{"formula": "BiMgBaF", "sg": "P4/nmm", "xc": "HSE06", "mean atomic volume [Å^3/atom]": 27.0}
{"formula": "AlMnLi2H6", "sg": "P-3m1", "xc": "r²SCAN", "mass density [g/cm^3]": 1.89, "atomisation energy per atom [eV atom⁻¹]": 2.65}
{"formula": "Cd2RhH", "sg": "P4/mmm", "xc": "r²SCAN", "mean atomic volume [Å^3/atom]": 17.2}
{"formula": "Be3Pd2Rh", "sg": "P4/mmm", "xc": "r²SCAN", "modulus of rigidity [GPa]": 104, "Young modulus [GPa]": 264}
{"formula": "NaCsGeF6", "sg": "P63mc", "xc": "r2SCANh", "ΔHf [eV atom⁻¹]": -2.96}
{"formula": "ZnNi3B2", "sg": "C2/m", "xc": "PBE", "modulus of rigidity [GPa]": 85, "Young modulus [GPa]": 222}
{"formula": "TcTa2N2", "sg": "I4/mmm", "xc": "r²SCAN", "mean atomic volume [Å^3/atom]": 11.4}
{"formula": "wolframite-type MnReO4", "sg": "P2/c", "xc": "r2SCAN+rVV10", "mean atomic volume [Å^3/atom]": 11.0}
{"formula": "AlFeBr6", "sg": "R3", "xc": "r2SCAN+rVV10", "ΔHf [eV atom⁻¹]": -0.96}
{"formula": "Hf2VTe2", "sg": "I4/mmm", "case": "no spin", "xc": "r2SCAN+rVV10", "calculated band gap [eV]": 0.00}
{"formula": "Cr2S3", "sg": "Pnma", "xc": "r2SCAN+rVV10", "calculated smallest direct gap [eV]": 0.87, "observed": "Cr2S3 (R-3): band gap = 0.98 eV (powder, UV-Vis absorption)"}
{"formula": "VMnB2", "sg": "Cc", "xc": "r²SCAN", "net spin moment [Bohr magnetons per atom]": 0.48}
{"formula": "GaRbS3", "sg": "P21/c", "xc": "HSE06", "calculated band gap [eV]": 3.54}
{"formula": "CeB6", "sg": "Pm-3m", "xc": "r²SCAN", "mass density [g/cm^3]": 4.84, "ΔE vs. competing phases [meV atom⁻¹]": -72, "atomisation energy per atom [eV atom⁻¹]": 6.46, "density of states at the Fermi energy [per eV per atom]": 0.34, "observed": "density = 4.798 g/cm³ (X-ray density, nominal MB6, X-ray lattice constants)"}
{"formula": "InPS4", "sg": "I-4", "xc": "r2SCAN+rVV10", "mass density [g/cm^3]": 3.15, "ΔE vs. competing phases [meV atom⁻¹]": 1, "atomisation energy per atom [eV atom⁻¹]": 3.57, "observed": "density = 3.16 g/cm³ (tetragonal)"}
{"formula": "SrAlSiH", "sg": "P3m1", "xc": "r2SCAN+rVV10", "net spin moment [Bohr magnetons per atom]": 0.00}